Calculated properties

According to HSE06, Ba4SSe3 (space group Cmmm, #65) (-2.4% biaxial strain parallel to (100)) has a theoretical direct band gap of 2.771 eV.

At the PBEsol+U level, Fr2MnI5Cl (space group I4mm, #107) shows a theoretical energy band gap of 0.0 eV.

At the r2SCAN level, Ruddlesden-Popper Ba2SnO4 (space group I4/mmm, #139) ((001) plane strained biaxially by +1.6%, remaining dimensions unchanged) shows an energy difference ΔE with respect to the unstrained lattice of 6.303 meV per atom and an average in-plane stress (σxx + σyy)/2 (tensile > 0) of 3.669 GPa.

At the r2SCAN+SOC level, LaZnCu4 (space group F-43m) shows a V/N of 16 Å³/atom.

At the PBEsol level, La4O2TeS3 (space group Cm, #8) shows a theoretical energy band gap of 0.8 eV.

According to PET-OMat-S (machine-learned potential), CaPb2SnTe4 (space group P2/m, #10) (+2.4% strain applied along the [001] axis) has a V/N of 35 Å³/atom.

According to r2SCAN, MgCd2Sn (space group P4/mmm, #123) (remark: doubtful) has an avg. Fermi velocity vF of 12.50 10⁵ m/s.

According to HSE06, InAl4Sb5 (space group I-4, #82) has a theoretical direct band gap of 1.782 eV.

At the r2SCAN level, SrCuGa (space group P63/mmc, #194) shows a mass density of 5.147 g/cm3, a mean NN distance of 2.778 angstrom, an a of 4.338 angstrom, a c of 8.745 angstrom and a mean Ga-site bond distance (CN = 3) of 2.505 angstrom.

At the r2SCAN level, SnSi5C6 (space group P3m1) shows a me* of 0.46 m₀.

At the HSE06 level, FeRu3Al4 (space group P4/mmm) shows a magnetic moment per atom of 0.3 μB/atom.

At the PBEsol level, AgCuAl2S4 (space group I-4, #82) (remark: doubtful) shows a directionally averaged lattice thermal conductivity κL at 300 K of 2.654 W/(m K), a c-axis phonon thermal conductivity κph at T = 300 K of 2.391 W/(m K) and a directionally averaged lattice thermal conductivity at 300 K without isotope scattering of 2.664 W/(m K).

At the PET-OMAD-S (machine-learned potential) level, B1 YN (+0.5% biaxial strain parallel to (001)) shows a frequency of the lowest Γ-point optical mode (negative values denote imaginary frequencies) of 217.7 cm^-1.

At the PBEsol level, BeZn3S4 (space group R3m, #160) (+2.4% strain applied along the [1-100] axis) (remark: without LO-TO splitting) shows a highest-frequency Γ mode without LO–TO splitting of 591 cm^-1.

At the r2SCAN level, L10 CoPt shows a near-Fermi-level density of states (DOS, window half-width ≈ 0.2 eV) of 0.756 states/eV per atom, an avg. Fermi velocity vF of 4.587 10⁵ m/s, a spin polarisation near the Fermi level of -61.32 % and a largest on-site spin moment of 2.159 μB. As measured, it has an ordered moment of 1.7 μB (for Co, on a powder).

At the r2SCAN+SOC level, TaTiMo10 (space group C2/m) shows an E_f of -0.1 eV per atom.

According to HSE06, InGa3P3As (space group R3m, #160) has a theoretical energy band gap of 1.1 eV.

According to PBEsol, Na3AuI2 (space group I4/mmm, #139) has a theoretical energy band gap of 2.5 eV.

According to LDA, PCl3 (space group P-1, #2) has a theoretical energy band gap of 3.3 eV.

According to OFR2, SrPbFeTaO6 (space group F-43m) (remark: not the ground state) has a V/N of 13 Å³/atom.

According to PET-OMat-S (machine-learned potential), Ca2NiPtGa (space group Cm, #8) has a highest zone-center phonon frequency of the computed cell of 223.9 cm^-1 and an energy relative to the composition-weighted average of Ca2Ni2Ga and Ca2Pt2Ga in their Immm forms of -19.50 meV per atom.

At the HSE06 level, MgAl4As4Se (space group R3m, #160) (lattice parameters set to CdAl4As4Se values) shows a theoretical energy band gap of 2.1 eV.

According to MACE-MPA-0+D3(BJ) (machine-learned potential), AgAlSnS4 (space group I-4, #82) has a G_Hill of 15.84 GPa, an E_Hill of 41.62 GPa, a single-crystal elastic constant C11 of 52.56 GPa, a single-crystal elastic constant C12 of 24.39 GPa, a single-crystal elastic constant C13 of 33.66 GPa and a single-crystal elastic constant C33 of 47.38 GPa.

At the HSE06 level, ZnTe (space group P3m1, #156) shows a theoretical energy band gap of 2.2 eV. Experimentally, ZnTe (cubic, F-43m) has a band gap of 2.28 eV (300 K, direct).